Computed values

| crystal | symmetry | method | result | observed |
|---|---|---|---|---|
| RbTl$_{4}$F$_{5}$ | #87 | PBE0 | theoretical direct band gap 4.58 eV; D$_{calc}$ 7.29 g/cc; formation energy with respect to competing phases 48 meV/atom | - |
| Al2VO3(OH)3 | Pmn21 | r2SCAN+U+rVV10 | theoretical direct band gap 1.56 eV | - |
| MgZn$_{2}$P$_{2}$ | #164 | HSE06 hybrid DFT | theoretical direct band gap 2.19 eV | - |
| Cs$_{4}$BiBr$_{3}$ | #12 | HSE06+D3 | theoretical direct band gap 0.82 eV; D$_{calc}$ 5.10 g/cc; formation energy with respect to competing phases 35 meV/atom | - |
| MnTeO3 | Pnma | r2SCAN meta-GGA | theoretical direct band gap 2.50 eV | - |
| lithium indium oxide | #141 | HSE06 hybrid DFT | theoretical direct band gap 4.10 eV | - |
| MnFeScO₄ | Imma | HSE06 hybrid DFT | theoretical direct band gap 2.33 eV; D$_{calc}$ 4.49 g/cc | - |
| K3CoCl5 | P4/mmm | r2SCAN+rVV10 | theoretical direct band gap 1.51 eV | - |
| cobalt phosphosulfide | #14 | HSE06 hybrid DFT | theoretical direct band gap 0.94 eV | - |
| potassium tin tribromide | #62 | HSEsol | theoretical direct band gap 3.38 eV; theoretical band gap in the presence of spin-orbit coupling 3.29 eV; D$_{calc}$ 4.16 g/cc; formation energy with respect to competing phases 6 meV/atom | - |
| NaY$_{3}$SiS$_{7}$ | #173 | r2SCANh | theoretical direct band gap 3.36 eV; D$_{calc}$ 3.67 g/cc; formation energy with respect to competing phases 61 meV/atom | density = 3.821 g/cm³ (hexagonal, single crystal, X-ray density) |
| LuSCl | #14 | HSE06 hybrid DFT | theoretical direct band gap 3.90 eV | - |
| La2CuSbS5 | Ima2 | HSE06 hybrid DFT | theoretical direct band gap 2.50 eV | band gap = 2.06 eV |
| K$_{4}$CdP$_{2}$ | #166 | HSE06 hybrid DFT | theoretical direct band gap 1.54 eV; D$_{calc}$ 2.15 g/cc; formation energy with respect to competing phases -72 meV/atom | - |
| Ru2TiSi | Fm-3m | HSE06 hybrid DFT | theoretical direct band gap 1.25 eV | - |
| CsBiCdTe$_{3}$ | #63 | HSE06 hybrid DFT | theoretical direct band gap 1.57 eV; D$_{calc}$ 5.89 g/cc; formation energy with respect to competing phases -2 meV/atom | - |
| NaAl(CN$_{2}$)$_{2}$ | #166 | HSE06 hybrid DFT | theoretical direct band gap 5.46 eV; D$_{calc}$ 2.52 g/cc; formation energy with respect to competing phases 105 meV/atom | - |
| Mn$_{3}$Fe$_{2}$F$_{12}$ | #3 | r2SCAN+U | theoretical direct band gap 2.04 eV | - |
| ordered SrHf$_{0.5}$Zr$_{0.5}$O$_{3}$ | #14 | HSE06 hybrid DFT | theoretical direct band gap 5.61 eV; D$_{calc}$ 6.55 g/cc; formation energy with respect to competing phases 0 meV/atom | - |
| Li$_{2}$ZnH$_{4}$ | #227 | HSE06 hybrid DFT | theoretical direct band gap 4.42 eV | - |
| Ba$_{2}$AgTeO$_{6}$ | #87 | HSE06 hybrid DFT | theoretical direct band gap 1.60 eV | - |
| BeRuS$_{2}$ | #156 | r2SCANh | theoretical direct band gap 1.84 eV; D$_{calc}$ 4.91 g/cc; formation energy with respect to competing phases 197 meV/atom | - |
| BaSiAs$_{2}$ | #122 | HSE06 hybrid DFT | theoretical direct band gap 1.09 eV | - |
| potassium hexachloroniobate(V) | #149 | HSE06 hybrid DFT | theoretical direct band gap 3.53 eV | - |
| CsMgP | #129 | HSE06 hybrid DFT | theoretical direct band gap 2.02 eV | - |
| Na₂LiCoO₄ | P1̄ | r2SCAN meta-GGA | theoretical direct band gap 0.33 eV | - |
| CsYb2Br5 | I4/mcm | HSE06 hybrid DFT | theoretical direct band gap 3.48 eV | - |
| β-rubidium silanide | - | HSE06 hybrid DFT | theoretical direct band gap 3.01 eV | - |
| RuOF$_{3}$ | #9 | HSE06 hybrid DFT | theoretical direct band gap 2.48 eV; D$_{calc}$ 4.54 g/cc | - |
| Li2SrCaF6 | R3 | HSE06 hybrid DFT | theoretical direct band gap 9.43 eV; D$_{calc}$ 3.58 g/cc; formation energy with respect to competing phases 77 meV/atom | - |
| YCu$_{3}$BeS$_{4}$ | #7 | DFT (PBE) | theoretical direct band gap 1.46 eV | - |
| iron(II) oxide | #15 | r2SCAN+U | theoretical direct band gap 1.56 eV | - |